DFT results

Heusler Ni2NbGa in Fm-3m / HSEsol / a-axis length: 5.877 Å [experimental value: a = 5.958 Å (Cu2MnAl type)]
SmNbO4 in C2/c / r2SCAN+rVV10 / a-axis length: 7.163 Å / b: 11.142 Å / unit-cell edge length c: 5.130 Å / β: 131.42 ° [experimental value: b = 11.18 Å (powder XRD, on the paper's own axes)]
CoPt3 in Pm-3m, No. 221 / vdW-DF-cx / a-axis length: 3.841 Å [experimental value: a = 3.831 Å (Cu3Au (L1_2) type, ordered at 700 C)]
TiCoSn in F-43m, No. 216 / BLYP / a-axis length: 6.034 Å [experimental value: a = 6.009 Å (diffraction)]
AuIn2 in Fm-3m, No. 225 / r2SCAN0 / a-axis length: 6.510 Å [experimental value: a = 6.515 Å (fluorite type)]
Fe2B2O5 (iron pyroborate) in P-1, No. 2 / vdW-DF2 / a-axis length: 3.421 Å / b: 6.163 Å / unit-cell edge length c: 9.539 Å / α: 103.37 ° / β: 91.89 ° / γ: 92.02 ° [experimental value: a = 3.239, b = 6.168, c = 9.387 Å (single crystal, single-crystal X-ray diffraction, on the paper's own axes)]
CeSn3 in Pm-3m, No. 221 / revPBE+D3 / a-axis length: 4.629 Å [experimental value: a = 4.72 Å (cubic)]
HoPt3 in Pm-3m / optB88-vdW / a-axis length: 4.111 Å [experimental value: a = 4.058 Å (diffraction)]
RbBO2 (rubidium metaborate) in R-3c, No. 167 / BEEF-vdW / a-axis length: 13.455 Å / unit-cell edge length c: 7.967 Å [experimental value: a = 13.21, c = 7.78 Å]
terbium iron garnet (Tb3Fe5O12) / vdW-DF-cx / a-axis length: 12.308 Å [experimental value: a = 12.45 Å (garnet)]
ErPt2 Laves phase / MS2 / a-axis length: 7.540 Å [experimental value: a = 7.575 Å (diffraction)]
Cs3Sb2Br9 (cesium antimony bromide) in P-3m1, No. 164 / optB86b-vdW / a-axis length: 7.837 Å / unit-cell edge length c: 9.689 Å [experimental value: a = 7.902, c = 9.712 Å (layered vacancy-ordered perovskite, 300 K, powder XRD)]
CaC2-type gadolinium dicarbide / HSEsol / a-axis length: 3.688 Å / unit-cell edge length c: 6.218 Å [experimental value: a = 3.718, c = 6.275 Å (diffraction)]
SnGeS3 in P21/c, No. 14 / MS2 / a-axis length: 7.523 Å / b: 10.441 Å / unit-cell edge length c: 6.827 Å / β: 105.38 ° [experimental value: b = 10.22, c = 6.873 Å (on the paper's own axes)]
TiBe12 in I4/mmm / HSE06 / a-axis length: 7.315 Å / unit-cell edge length c: 4.127 Å [experimental value: a = 7.376, c = 4.2 Å (powder, 303 K, X-ray diffraction)]
BaV6O11 in P63/mmc, No. 194 / vdW-DF2 / a-axis length: 5.938 Å / unit-cell edge length c: 13.552 Å
sphalerite zinc selenide / vdW-DF-cx / a-axis length: 5.662 Å [experimental value: a = 5.667 Å (cubic)]
CaZn2P2 in P-3m1 / BLYP / a-axis length: 4.111 Å / unit-cell edge length c: 6.984 Å [experimental value: a = 4.038, c = 6.836 Å (trigonal P-3m1 Zintl phase, powder X-ray diffraction refinement)]
Er3Al5O12 in Ia-3d / PBE / a-axis length: 12.047 Å [experimental value: a = 11.98 Å (garnet)]
dolomite calcium magnesium carbonate / SCAN / a-axis length: 4.794 Å / unit-cell edge length c: 15.867 Å [experimental value: a = 4.799, c = 15.986 Å (dolomite, partly cation-disordered by heat treatment at 1200 C)]
antifluorite Mg2Sn in Fm-3m / OFR2 / a-axis length: 6.699 Å [experimental value: a = 6.76 Å (cF12)]
Pb3BiV3O12 in Cc, No. 9 / r2SCAN+D3 / a-axis length: 10.721 Å / b: 15.156 Å / unit-cell edge length c: 9.280 Å / β: 125.28 °
Ba3Bi2TeO9 in P-3c1, No. 165 / AM05 / a-axis length: 6.201 Å / unit-cell edge length c: 14.782 Å [experimental value: a = 6.183, c = 14.864 Å (diffraction)]
ZrAu2 in I4/mmm, No. 139 / LDA / a-axis length: 3.517 Å / unit-cell edge length c: 8.655 Å [experimental value: a = 3.53 Å (MoSi2 type)]